gadolinium monochloride [P-3m1]; r2SCAN+rVV10; V/N: 28 Å3/atom
calcium fluoroberyllate [I41/a]; r²SCAN; magnetization M: 0.0 Bohr magnetons per atom
iron rhodium oxide FeRhO3 [R3c]; PBE+U; E_form: -1.3 eV/atom
thorium rhenium silicide ThRe2Si2 [I4/mmm]; r²SCAN; E_form: -0.5 eV/atom
Ca3Au4Cd [Im-3m]; r²SCAN; ρ_calc: 9.46 g cm⁻³; E_hull (compound itself excluded from the hull): 99 meV/atom; energy of cohesion: 3.28 eV/atom; total density of states (TDOS) at E_F: 0.58 per eV per atom
Al1 B1 O8 V2 [I-4]; r²SCAN; magnetization M: 0.0 Bohr magnetons per atom
aluminum chromium molybdenum oxide Al2CrMoO6 [R3]; r2SCAN+U; maximum local magnetic moment: 2.33 Bohr magnetons; J_s: 0.00 T; lowest energy among non-FM spin configurations, referenced to FM: -108 meV per magnetic atom
cesium potassium europium chloride Cs2KEuCl6 [Fm-3m]; r2SCAN+rVV10; theoretical bandgap: 0.5 eV
YCrO4 [I41/a]; r²SCAN; ρ_calc: 4.84 g cm⁻³; E_hull (compound itself excluded from the hull): 9 meV/atom; energy of cohesion: 5.99 eV/atom; total density of states (TDOS) at E_F: 0.09 per eV per atom
lithium copper sulfide LiCuS [R3]; HSE06; theoretical bandgap: 2.8 eV [measured: LiCuS (phase not stated): optical gap 2.0 eV (indirect transition assumed, sputtered film, optical transmission and reflection)]
Ge1 O6 Th2 [Ccce]; r²SCAN; E_form: -3.4 eV/atom
IrCu3H6 [P-31c]; r²SCAN; V/N: 10 Å3/atom
Al1 B1 Mg1 O4 [I-4]; r²SCAN; V/N: 10 Å3/atom [measured: Al1 B1 Mg1 O4 (Pnma): volume 8.66 Å³/atom (diffraction)]
barium magnesium oxide Ba2MgO3 [Immm]; r²SCAN; magnetization M: 0.0 Bohr magnetons per atom
cesium rhodium fluoride CsRhF6 [R-3]; r²SCAN; maximum local magnetic moment: 1.02 Bohr magnetons; J_s: 0.00 T; lowest energy among non-FM spin configurations, referenced to FM: -2 meV per magnetic atom
zinc beryllium molybdenum nitride ZnBe2MoN4 [Pc]; HSE06; theoretical minimum vertical gap between the valence and conduction bands: 3.21 eV